How well do first-principles methods describe C22H18N4O2 (P-1)?

Volume
- lab: 9.65 Å³/atom (100 K, diffraction)
- calculated, r2SCAN+rVV10: 9.16 Å³/atom